Simulation summary

## AgGeO4Sc (I-4, No. 82)
r²SCAN+D3(BJ) results
⟨ε∞⟩: 3.252
directionally averaged long-wavelength refractive index: 1.803
optical anisotropy Δn (ne − no): -0.032

## HfO8Sn3 (I-42m, No. 121)
PBEsol results
⟨ε∞⟩: 5.316
directionally averaged long-wavelength refractive index: 2.306
optical anisotropy Δn (ne − no): -0.074

## CaO7Ti2Zr (C2, No. 5)
SOGGA results
⟨ε∞⟩: 4.444
directionally averaged long-wavelength refractive index: 2.108

## ZnAlInO4 (Imma)
r2SCAN results
⟨ε∞⟩: 3.727
directionally averaged long-wavelength refractive index: 1.931

## Ba2CsO5Ta (Immm, No. 71), fixed RbBa2TaO5 cell
r²SCAN+D3(BJ)-ATM results
⟨ε∞⟩: 4.035
directionally averaged long-wavelength refractive index: 2.009

## Br4CuGa (C2, No. 5)
PBEsol results
⟨ε∞⟩: 4.133
directionally averaged long-wavelength refractive index: 2.033

## AlO6Sc2Y (R3, No. 146)
r²SCAN+D3(BJ)-ATM results
⟨ε∞⟩: 3.823
directionally averaged long-wavelength refractive index: 1.955
optical anisotropy Δn (ne − no): -0.058

## CsI2Li (P4/nmm, No. 129)
GAM results
⟨ε∞⟩: 3.028
directionally averaged long-wavelength refractive index: 1.740
optical anisotropy Δn (ne − no): -0.033

## gallium niobate (GaNbO4) (I-4, No. 82), -1% [110] uniaxial strain
r2SCAN results
⟨ε∞⟩: 2.353
directionally averaged long-wavelength refractive index: 1.534

## AlCdGaSSeTe2 (P1, No. 1)
r²SCAN+D3(BJ) results
⟨ε∞⟩: 6.629
directionally averaged long-wavelength refractive index: 2.575

## Al2In2O8Sn (C2/m, No. 12)
r2SCAN results
⟨ε∞⟩: 3.366
directionally averaged long-wavelength refractive index: 1.835

## NaO6PbScTi (R3, No. 146)
PBEsol results
⟨ε∞⟩: 5.813
directionally averaged long-wavelength refractive index: 2.411
optical anisotropy Δn (ne − no): -0.010

## barium triselenide (BaSe3) (P-42_1m, No. 113)
PBEsol results
remark: doubtful
⟨ε∞⟩: 9.473
directionally averaged long-wavelength refractive index: 3.078

## BrCaCl5Li2Mg (P1, No. 1)
PBEsol results
⟨ε∞⟩: 3.103
directionally averaged long-wavelength refractive index: 1.761

## AsB2P (I-42d, No. 122), -3% [110] uniaxial strain
PBEsol results
remark: doubtful
⟨ε∞⟩: 9.706
directionally averaged long-wavelength refractive index: 3.115

## SiGeO4 (P1)
r2SCAN results
⟨ε∞⟩: 2.353
directionally averaged long-wavelength refractive index: 1.534

## Li2O (P42/mnm)
LDA results
⟨ε∞⟩: 3.031
directionally averaged long-wavelength refractive index: 1.741
optical anisotropy Δn (ne − no): -0.139
experiment: Li2O (Fm-3m): electronic permittivity = 2.68 (infrared reflectivity); Li2O (cubic, Fm-3m): refractive index = 1.644 (at 589 nm, 298 K)

## NaAlSbH (R3m)
PBEsol results
⟨ε∞⟩: 7.838
directionally averaged long-wavelength refractive index: 2.800
optical anisotropy Δn (ne − no): -0.673

## CaGe2O7Zr (C2, No. 5)
PBEsol results
⟨ε∞⟩: 3.708
directionally averaged long-wavelength refractive index: 1.926

## In2Al3P4As (Imm2)
PBEsol results
⟨ε∞⟩: 9.652
directionally averaged long-wavelength refractive index: 3.107

## BrIRb (C2/m, No. 12)
r2SCAN results
⟨ε∞⟩: 3.283
directionally averaged long-wavelength refractive index: 1.812

## BiCa2OSbSr2 (I4mm, No. 107), +2% strain along [001], no Poisson relaxation
r2SCAN results
remark: doubtful
⟨ε∞⟩: 7.794
directionally averaged long-wavelength refractive index: 2.792

## MgO8Y4Zn (F-43m, No. 216)
PBEsol results
⟨ε∞⟩: 4.006
directionally averaged long-wavelength refractive index: 2.002
optical anisotropy Δn (ne − no): 0.000

## Ag2Br2Cl2Hg (C2, No. 5)
PBEsol results
remark: doubtful
⟨ε∞⟩: 4.525
directionally averaged long-wavelength refractive index: 2.127

## LiLuRuH6 (F-43m)
HLE16 results
⟨ε∞⟩: 5.144
directionally averaged long-wavelength refractive index: 2.268
optical anisotropy Δn (ne − no): 0.000

## C4CuGaP4 (P-43m, No. 215)
LDA results
⟨ε∞⟩: 3.769
directionally averaged long-wavelength refractive index: 1.941
optical anisotropy Δn (ne − no): 0.000

## BiLi2SbSe4 (P2/m, No. 10)
PBEsol results
remark: doubtful
⟨ε∞⟩: 13.70
directionally averaged long-wavelength refractive index: 3.701

## Li2Na2O4Sn (C2/m, No. 12), +3% strain along [100], no Poisson relaxation
r²SCAN+D3(BJ) results
⟨ε∞⟩: 2.942
directionally averaged long-wavelength refractive index: 1.715

## BeMg4S3Te2 (R3m, No. 160)
PBEsol results
remark: doubtful
⟨ε∞⟩: 5.282
directionally averaged long-wavelength refractive index: 2.298

## AgMgNaS4Sn (I-4, No. 82)
PBEsol results
⟨ε∞⟩: 5.644
directionally averaged long-wavelength refractive index: 2.376

## MgPb3S4 (P3m1, No. 156)
PBEsol results
⟨ε∞⟩: 7.066
directionally averaged long-wavelength refractive index: 2.658

## Na2S2ScSe2Y (P2/m, No. 10)
PBEsol results
⟨ε∞⟩: 6.280
directionally averaged long-wavelength refractive index: 2.506